{"formula": "(001)-oriented VSiO3 surface", "sg": "C2/c", "case": "7.4 Å thick", "xc": "r2SCAN+D3(BJ)-ATM", "remark": "not the ground state", "largest spin moment on one atom [μB]": 2.279}
{"formula": "MgHf12In3", "sg": "P4/mmm", "case": "Zr substituting for Hf (site 4 of 5), 8.33% Zr", "xc": "rev-vdW-DF2", "density of states within about 0.4 eV of the Fermi level [states/eV per atom]": 0.869}
{"formula": "sphalerite ZnTe", "case": "P substitutional on Zn (PZn), 1 of 16 replaced", "xc": "r2SCAN", "remark": "doubtful: the cell's symmetry or starting geometry may have kept it from a lower structure", "mean distance from the doped site to its 4 nearest neighbours [Å]": 2.812}
{"formula": "Na4OBr2", "sg": "I4/mmm", "observed": "volume = 21.77 Å³/atom (diffraction)", "xc": "LDA", "volume [Å³ per atom]": 20.2}
{"formula": "Ta3As", "sg": "I-4", "xc": "r2SCAN+SOC", "calculated band gap [eV]": 0.00}
{"formula": "UNI", "sg": "P4/nmm", "case": "sheet, 2 layers", "xc": "rVV10", "remark": "doubtful", "work function [eV]": 4.47}
{"formula": "YRh2Sn", "sg": "P4/mmm", "case": "Zn substitutional on Sn (ZnSn), 1 of 8 replaced", "xc": "r2SCAN", "lattice constant a [Å]": 4.459, "lattice constant c [Å]": 3.590, "mean distance from the doped site to its 12 nearest neighbours [Å]": 2.923, "change in volume per atom [%]": -1.397}
{"formula": "Sr2LaInTe4", "sg": "P2/m", "case": "neutral Sr vacancy (site 1 of 2), 32-atom cell, from the pure elements", "xc": "MACE-MPA-0+D3(BJ) (machine-learned potential)", "defect formation energy [eV]": 3.50}
{"formula": "AuAl", "sg": "I4/mcm", "xc": "r2SCAN+SOC", "density of states within about 0.2 eV of the Fermi level [states/eV per atom]": 0.263}
{"formula": "BaSr3Ir2O9", "sg": "P-3m1", "xc": "r2SCAN", "density [g/cm³]": 6.591, "mean distance to the nearest neighbour [Å]": 2.126, "lattice constant a [Å]": 5.681, "lattice constant c [Å]": 8.372, "mean distance from Ba to its 6 nearest neighbours [Å]": 2.561, "mean distance from Sr to its 6 nearest neighbours [Å]": 2.755}
{"formula": "Nb6C3N", "sg": "R3", "case": "neutral C-site vacancy (VC) (site 2 of 3), 40-atom cell, chemical potentials of the pure elements", "xc": "PET-OMAD-S (machine-learned potential)", "defect formation energy [eV]": 1.85}
{"formula": "La2Cu3Si", "sg": "P63/mmc", "case": "neutral Si-site vacancy (VSi), 36-atom cell, chemical potentials of the pure elements", "xc": "PBEsol", "defect formation energy [eV]": 2.81}
{"formula": "AgCu2PS4", "sg": "I-42m", "case": "Mn substituting for Cu, 1 in 8", "xc": "r2SCAN", "substitution energy [eV]": 0.03}
{"formula": "(100)-oriented HfCu2Si2 surface", "sg": "I4/mmm", "case": "3.7 Å thick", "xc": "HLE17", "work function [eV]": 4.80}
{"formula": "Mo8Ga40Ge", "sg": "R-3", "case": "neutral Ga-site vacancy (VGa) (site 7 of 8), 49-atom cell, chemical potentials of the pure elements", "xc": "LDA", "remark": "doubtful: it includes the strain energy of another functional's geometry", "defect formation energy [eV]": 1.52}
{"formula": "(100)-oriented Ni3Si surface", "sg": "I4/mmm", "case": "5.2 Å thick", "xc": "MACE-MPA-0 (machine-learned potential)", "surface energy [J/m²]": 2.43}
{"formula": "AcCdAsO", "sg": "P4/nmm", "xc": "DD-r2SCANH", "calculated band gap [eV]": 1.80}
{"formula": "Ag2ZrCl6", "sg": "R-3", "case": "(0001) surface, 17.5 Å film", "xc": "PET-MAD-S 1.6 (machine-learned potential)", "surface energy [J/m²]": 0.03}
{"formula": "(100)-oriented Au8Sb surface", "sg": "I4/mmm", "case": "8.9 Å thick", "xc": "PBEsol", "remark": "doubtful", "density of states within about 0.2 eV of the Fermi level [states/eV per atom]": 0.353}
{"formula": "Pd3PtSi8", "sg": "C2/m", "xc": "MACE-MPA-0 (machine-learned potential)", "energy of formation [eV per atom]": -0.30}
{"formula": "CdGeO3", "sg": "R-3c", "xc": "SCAN", "mean electron mass [electron masses]": 0.20}
{"formula": "Hf5Fe4Cu", "sg": "P4/mmm", "case": "(101) surface, 9.1 Å film", "xc": "PET-OMat-S (machine-learned potential)", "surface energy [J/m²]": 2.34}
{"formula": "(001)-oriented Au2Cu surface", "sg": "I4/mmm", "case": "17.2 Å thick", "xc": "LDA", "remark": "doubtful: it includes the strain energy of another functional's geometry", "surface energy [J/m²]": 1.17}
{"formula": "Pt5PdTe6S6", "sg": "Cm", "xc": "rev-vdW-DF2", "density of states within about 0.4 eV of the Fermi level [states/eV per atom]": 0.293, "energy of mixing from Pt5PdS12 and Pt5PdTe12 in the C2/m structure [meV/atom]": 47.95}
{"formula": "ordered Ir3Te0.5S1.5", "sg": "R3", "xc": "r2SCAN", "energy of formation [eV per atom]": 0.20}
{"formula": "(001)-oriented ScIrO4 surface", "sg": "P21/c", "case": "3.5 Å thick", "xc": "PBEsol", "surface energy [J/m²]": 1.12}
{"formula": "BaRhPdSb2", "sg": "P4/nmm", "xc": "r2SCAN", "lattice constant a [Å]": 4.752, "lattice constant c [Å]": 10.53, "density [g/cm³]": 8.243, "mean distance to the nearest neighbour [Å]": 2.859, "shortest distance between two atoms [Å]": 2.669}
{"formula": "Sr3V2O8", "sg": "R-3m", "observed": "optical gap = 3.75 eV (powder, diffuse reflectance edge)", "xc": "DD-r2SCANH", "calculated widest gap near the Fermi level [eV]": 6.799, "calculated gap between filled and empty levels [eV]": 6.799}
{"formula": "(100)-oriented HfRhPtIn surface", "sg": "I-4m2", "case": "8.4 Å thick", "xc": "LDA", "density of states within about 0.2 eV of the Fermi level [states/eV per atom]": 0.607}
{"formula": "(101)-oriented ordered Hf0.5Ti1.5Mn surface", "sg": "P4/mmm", "case": "5.7 Å thick", "xc": "r2SCAN", "remark": "doubtful", "density of states within about 0.2 eV of the Fermi level [states/eV per atom]": 0.738, "spin polarisation near the Fermi level [%]": -5.54, "largest spin moment on one atom [μB]": 4.065}
{"formula": "(110)-oriented WSb2S surface", "sg": "C2/m", "case": "9.4 Å thick", "xc": "PBEsol", "surface energy [J/m²]": 1.03}
{"formula": "Ti2Cu3Si", "sg": "P63/mmc", "xc": "PET-OMat-S (machine-learned potential)", "elastic constant C44 [GPa]": 73.09, "Poisson's ratio (Hill average)": 0.266, "longitudinal speed of sound in a polycrystal [km/s]": 6.086, "transverse speed of sound in a polycrystal [km/s]": 3.437, "elastic Debye temperature [K]": 477.9}